DFT results

With M06-SX, we obtain for Zn6SSe2Te3 (#39) (remark: doubtful: it includes the strain energy of another functional's geometry) an energy difference ΔE with respect to the Pmm2 ordered configuration of -0.939 meV atom⁻¹.
Calculations on silver iron gallium telluride (AgFe2GaTe4) (#5) with PET-OMat-S (machine-learned potential) yield an energy difference ΔE with respect to the I-42m ordered configuration of 3.440 meV atom⁻¹.
With DFT (r2SCAN), we obtain for Pb3Zn2S5 (I-4m2) a crystal density of 5.435 g/cm^3, a mean nearest-neighbor separation of 2.560 Å, a length of lattice vector a of 4.107 Å, a lattice parameter c of 33.07 Å and a mean bond length between the Pb site and its 4 nearest neighbours of 2.831 Å.
With DFT (r2SCAN), we obtain for copper cadmium oxide (Cu2CdO4) (#88) ((001) in-plane biaxial strain of +1.5%) a volume per atom of 11.0 Å3/atom.
Calculations on C10H12O8 (#2) with rVV10 yield a volume per atom of 9.4 Å3/atom. When C10H12O8 (P-1) is measured, the volume is 9.75 Å³/atom (110 K, diffraction).
With DFT (r2SCAN), we obtain for gamma-brass Cu9In4 (remark: without LO-TO splitting) a top zone-centre optical mode of 229 cm-1.
With DFT-PBEsol, we obtain for the La-Pd-Rh compound La4Pd3Rh (#2) (P1 ordering, 25% unlike pairs) a density of states N(E) averaged over approximately EF ± 0.4 eV of 0.690 states/eV per atom and an energy difference ΔE with respect to the Cm ordered configuration of -4.485 meV atom⁻¹.
Calculations on Ba2CuInO3S (#129) ([110]–[001] shear strain: +4.5%) with DFT-PBEsol yield an onset of the high-absorption region (α ≥ 10/μm) of 2.536 eV, a reflectance R at λ = 589 nm of 21.38 %, a n(589 nm) of 2.699, a 589 nm extinction coefficient of 0.219, a n(193 nm) of 2.542 and a 193 nm extinction coefficient of 1.675.